{"compound": "MgHgS2", "space_group": "P21/m", "method": "GLLB-SC", "electron effective mass [m₀]": 0.26}
{"compound": "Bi₄SSeTe₄", "space_group": "R3m", "method": "HSE06", "calculated minimum direct band gap [eV]": 0.492}
{"compound": "Ti₂CoVSi₂", "space_group": "R3m", "method": "WC", "total magnetic moment per atom [μB/atom]": 0.24}
{"compound": "AlB2", "space_group": "P6/mmm", "system": "+2% uniaxial strain along [1-100]", "method": "GW (G0W0@PBEsol)", "density of states within about 0.2 eV of the Fermi energy [states/eV per atom]": 0.117}
{"compound": "Co₇Ni₂Cu", "space_group": "P3m1", "system": "[0001] axis strained uniaxially by -2.4%", "method": "r²SCAN", "mean transverse strain ε_trans [%]": 0.559}
{"compound": "BaBi₂", "space_group": "P2₁/m", "method": "MACE-MPA-0 (machine-learned potential)", "enthalpy of formation [eV per atom]": -0.66}
{"compound": "MgTaAu₆", "space_group": "P4/mmm", "method": "SevenNet-0 (machine-learned potential)", "V/N [Å³ per atom]": 17.8}
{"compound": "Bi₃SbTe₃", "space_group": "P2₁/m", "method": "PBEsol", "remark": "doubtful: the gap is so narrow that the bands may be inverted", "electron effective mass [m₀]": 0.08}
{"compound": "C₉H₉NO₂", "space_group": "P1̄", "system": "biaxially strained by +2.4% in the (001) plane, cell otherwise fixed", "method": "rVV10", "strain energy per atom [meV atom⁻¹]": 1.033, "mean in-plane stress σ∥ (positive = tensile) [GPa]": 0.716}
{"compound": "Li2MnCl4", "space_group": "I-4", "method": "sX-LDA", "total magnetic moment per atom [μB/atom]": 0.71}
{"compound": "Fe₆CoPtNi₄", "space_group": "Amm2", "method": "PET-OMat-S (machine-learned potential)", "V/N [Å³ per atom]": 11.7}
{"compound": "ZnN₆", "space_group": "C2", "system": "(001) biaxial strain, ε = -3%", "method": "PBEsol", "V/N [Å³ per atom]": 13.5}
{"compound": "NpPSe", "space_group": "P4/nmm", "method": "LDA", "calculated E_gap [eV]": 0.00}
{"compound": "Ni2In-type strontium fluoride", "system": "at a pressure of 3 GPa", "method": "B3LYP", "calculated E_gap [eV]": 8.71}
{"compound": "NbV2P", "space_group": "Cmcm", "system": "-2% biaxial strain in the (001) plane", "method": "r²SCAN", "remark": "doubtful", "strain energy per atom [meV atom⁻¹]": 14.16}
{"compound": "MnFePtNi", "space_group": "Pmmm", "method": "TPSS", "total magnetic moment per atom [μB/atom]": 0.00}
{"compound": "FeCo₉Ni₂", "space_group": "P3m1", "method": "PET-OMat-S (machine-learned potential)", "C44 [GPa]": 69.12, "polycrystalline Poisson's ratio ν (Hill average)": 0.267, "polycrystalline P-wave velocity [km/s]": 5.460, "polycrystalline transverse sound velocity [km/s]": 3.079, "Debye temperature ΘD from the average sound velocity [K]": 460.4}
{"compound": "Pb₅ZnSe₆", "space_group": "C2/m", "method": "r²SCAN", "mh* (harmonic average over directions) [m₀]": 0.317}
{"compound": "AgHoO₂", "space_group": "R3̄m", "system": "keeping the NaHoO₂ lattice", "method": "PBEsol+SOC", "total magnetic moment per atom [μB/atom]": 0.97}
{"compound": "MoCo₅Pt₆", "space_group": "Immm", "system": "at a pressure of 6 GPa", "method": "r²SCAN", "remark": "doubtful", "density of states within about 0.4 eV of the Fermi energy [states/eV per atom]": 0.731, "degree of spin polarisation around EF [%]": -43.41, "highest spin magnetic moment among all atomic sites [Bohr magnetons]": 2.081}
{"compound": "Mg₅S₂SeTe₂", "space_group": "Cm", "method": "HSE06", "calculated E_gap [eV]": 2.72}
{"compound": "Au3Cu", "space_group": "I4/mmm", "method": "WC", "V/N [Å³ per atom]": 16.1, "lab value": "Au3Cu (Pm-3m): volume = 15.58 Å³/atom (diffraction)"}
{"compound": "Mg₂CdGeO₄", "space_group": "Cm", "method": "LDA", "calculated minimum direct band gap [eV]": 1.045}
{"compound": "Ge₂SeTe", "space_group": "R3m", "system": "40% unlike-species pairs, R3m ordering", "method": "rev-vdW-DF2", "V/N [Å³ per atom]": 26.8}